Formula & Space group & System & measured & Method & Remark & Result \\
\hline
MgZn5S3Te3 & Pm & - & - & HSE06@PBE & - & calculated maximum gap around the Fermi energy 1.601 eV; calculated HOMO-LUMO energy gap ΔE$_{HL}$ 1.601 eV \\
CsSrCl3 & Cm & - & - & DFT (PBEsol) & - & average distance from Cl to its 2 nearest neighbors 2.810 Å \\
zinc-blende ZnS & F-43m & (110) surface, 3.9 Å film & ionisation energy 7.5 eV ((110) face, photoemission) & HSE06@PBE & - & ionization potential 6.99 eV \\
Ta$_{4}$SeS & - & chlorine substituting for sulfur in a sheet, 1 of 4 replaced & - & PW91 & doubtful & electron work function 3.76 eV \\
Ag$_{2}$Sb$_{2}$Te$_{3}$Se & I4/mmm, No. 139 & - & - & SevenNet-l3i5 (machine-learned potential) & - & Debye characteristic temperature from elastic data 174.9 K \\
BiSbSeTe2 & R3m & - & - & PBE+D3(BJ) & - & B$_{0}$ 39 GPa \\
Au3Ag & R-3m & neutral Ag vacancy, 32-atom cell & - & DFT (PBEsol) & - & average outward breathing displacement of the defect's nearest neighbours -0.020 Å; displacement d$_{max}$ of the most displaced host atom 0.045 Å \\
ThSbSe & P4/nmm, No. 129 & neutral selenium vacancy, 24-atom supercell, referenced to the pure elements & - & r²SCAN+SOC & doubtful: it includes the strain energy of another functional's geometry & ΔE$_{f}$ 4.57 eV \\
Ga2PAs & - & (100) film, about 8 Å thick ({11-20} on the underlying hexagonal axes), with N for the outermost As & - & HSE06@PBE & - & ionization potential 5.84 eV \\
L12 Pd$_{3}$Pt & - & - & - & PET-OMat-S (machine-learned potential) & - & formation energy per atom -0.04 eV atom⁻¹ \\
lithium metaaluminate (001) surface & P4$_{1}$2$_{1}$2, No. 92 & 11.0 Å thin film & - & revTPSS & - & ionization potential 6.32 eV \\
ZrTiH$_{4}$ & C2/m, No. 12 & - & - & DFT (r2SCAN) & - & lattice parameter a 5.487 Å; length of lattice vector b 3.373 Å; unit cell dimension c 5.484 Å \\
CdHgSe$_{2}$ & P3m1, No. 156 & - & - & DFT (PBE) & - & lattice parameter a 4.411 Å; unit cell dimension c 7.200 Å; ρ 6.445 g/cm3; average distance from each atom to its closest neighbor 2.697 Å; shortest interatomic distance 2.691 Å \\
Mn$_{2}$AlSb (001) surface & P2$_{1}$, No. 4 & 14.8 Å thin film & - & DFT (PBE) & - & surface formation energy 1.00 J m⁻² \\
Y$_{2}$ScAl$_{2}$InN$_{6}$ & C2/m, No. 12 & - & - & DFT (PBEsol) & - & V/N 11.6 Å³/atom \\
Zn2CdHgS4 & P-42m & - & - & MACE-MPA-0 (machine-learned potential) & - & V/N 23.2 Å³/atom \\
AlB2-type hafnium diboride & - & neutral hafnium vacancy, 24-atom supercell at +1.6% (0001) epitaxial strain & - & LAK & - & average DOS within approximately ±0.4 eV of the Fermi level 0.144 states/eV per atom \\
SrZn$_{2}$Sb$_{2}$ (11$\bar{2}$0) surface & P$\bar{3}$m1, No. 164 & 6.7 Å thin film & - & DFT (PBEsol) & - & surface formation energy 0.54 J m⁻² \\
CdMgSSe & P3m1 & (11-20) surface, 6.3 Å film & - & HSE06@PBE & - & ionization potential 6.79 eV \\
W$_{4}$Cr (0001) surface & R$\bar{3}$m, No. 166 & 4.5 Å thin film & - & DFT (PBE) & - & surface formation energy 3.64 J m⁻² \\
L11 PtCo (11$\bar{2}$0) surface & - & 8.1 Å thin film & - & MACE-MPA-0 (machine-learned potential) & - & surface formation energy 2.07 J m⁻² \\
Cs$_{2}$HgO$_{2}$ & I4/mmm, No. 139 & neutral cesium vacancy, 25-atom supercell at -2% (001) epitaxial strain & - & HSEsol & - & calculated maximum gap around the Fermi energy 3.219 eV; calculated HOMO-LUMO energy gap ΔE$_{HL}$ 0.000 eV; total spin magnetic moment of the cell 1 μB; max. atomic spin moment m$_{s}$ 0.140 μB \\
Rb$_{4}$MoS$_{4}$ & P$\bar{4}$3m, No. 215 & - & - & PET-OMat-S (machine-learned potential) & - & longitudinal wave velocity of the polycrystalline aggregate 2.728 km s⁻¹; shear sound speed (polycrystalline) 1.546 km s⁻¹; Debye characteristic temperature from elastic data 157.3 K \\
C15 ScAl2 & Fd-3m & Hf substituting for Sc, 25% Hf & - & r²SCAN+D3(BJ) & - & average DOS within approximately ±0.4 eV of the Fermi level 0.422 states/eV per atom \\